According to PET-OMat-S (machine-learned potential), VTi2ZrO8 (Cmm2) has a lowest optical phonon at the zone centre (negative if imaginary) of -100.8 cm⁻¹. Experimentally, unstrained HfO2 (phase not stated) has a smallest direct gap of 5.9 eV. At the PBE0@PBE level, HfO2 (Pca2_1) (+2.4% (001) biaxial strain) shows a theoretical smallest direct gap of 7.296 eV. According to SevenNet-0 (machine-learned potential), AgTlI2 (I4/mcm) (-0.5% biaxial strain in the (001) plane) (remark: without LO-TO splitting) has a highest zone-center phonon frequency of 106 cm-1. At the PET-MAD-S 1.6 (machine-learned potential) level, Ti4GeC3 (P-43m) shows a volume of 15.2 Å³/atom. According to RPBE, Zr3Si5C8 (P3m1) (uniaxial strain ε = -1% along [0001]) has a hole mass (harmonic mean over directions) of 0.375 m_e. At the HSE06 level, CdPbI4 (R-3m) shows a theoretical smallest direct gap of 3.015 eV. According to MACE-MPA-0+D3(BJ) (machine-learned potential), Al3P2As (Cc) has a volume of 20.9 Å³/atom. According to PBEsol0, Al2YScO6 (P-3m1) (-3% (0001) biaxial strain) has a theoretical smallest direct gap of 6.661 eV. At the r2SCAN level, Co2RuSi6 (P-3m1) shows a lowest optical phonon at the zone centre (negative if imaginary) of 109.0 cm⁻¹. Measurements on TiO2 (I41/amd) find a volume of 11.36 Å³/atom (diffraction). According to SevenNet-0 (machine-learned potential), anatase TiO2 (I4_1/amd) has a volume of 11.7 Å³/atom. According to PBE, Ga7PAs6 (R3m) (-1.2% (0001) biaxial strain) has a hole mass (harmonic mean over directions) of 0.071 m_e, an energy relative to the unstrained cell of 3.478 meV/atom and a mean in-plane stress, positive in tension of -1.880 GPa. At the Stillinger-Weber (force field) level, a 2D sheet of MoWS4 (+1% equibiaxial in-plane strain) shows an energy relative to the unstrained cell of 2.500 meV/atom and a mean in-plane stress, positive in tension of 1.383 N/m.